Ra2HfS4 (space group I4/mmm) | r2SCAN+rVV10 | cell volume per atom: 28 A^3/atom
Fe2TiGa (space group Fm-3m) | r2SCAN meta-GGA | cell volume per atom: 13 A^3/atom [expt.: volume = 12.54 Å³/atom (diffraction)]
Co2ZnB (space group C2/m) | r2SCAN meta-GGA | cell volume per atom: 10 A^3/atom
Mg2PdCuGe2 (space group Ibam) | r2SCAN meta-GGA | cell volume per atom: 17 A^3/atom
Na2LiMnF6 (space group P21/c) | r2SCAN+U | cell volume per atom: 11 A^3/atom
Cr2VO6 (space group P42/mnm) | r2SCAN+U | cell volume per atom: 10 A^3/atom
TaRhIr (space group P63/mmc) | r2SCAN meta-GGA | cell volume per atom: 15 A^3/atom
Sr4Mn3O10 (space group I4/mmm) | r2SCAN+U | cell volume per atom: 12 A^3/atom [expt.: Sr4Mn3O10 (Cmce): volume = 12.58 Å³/atom (293 K, diffraction)]
Gd2Mo3O12 (space group Pba2) | r2SCAN meta-GGA | cell volume per atom: 17 A^3/atom [expt.: volume = 17.03 Å³/atom (diffraction)]
BaRh2Sn3 (space group Cmcm) | r2SCAN meta-GGA | cell volume per atom: 24 A^3/atom
CH4I (space group Ama2) | r2SCAN+rVV10 | cell volume per atom: 13 A^3/atom
Ca3RuBr3 (space group P21/m) | r2SCAN+rVV10 | cell volume per atom: 30 A^3/atom
Cr6GaAs (space group R-3) | r2SCAN meta-GGA | cell volume per atom: 15 A^3/atom
Ca2ZnIn2 (space group C2/m) | r2SCAN meta-GGA | cell volume per atom: 27 A^3/atom
AuSb2 (space group Cmcm) | r2SCAN+rVV10 | cell volume per atom: 25 A^3/atom [expt.: AuSb2 (Fm-3m): volume = 24.57 Å³/atom (diffraction)]
Sr2GaGeAs (space group P21/m) | r2SCAN+rVV10 | cell volume per atom: 29 A^3/atom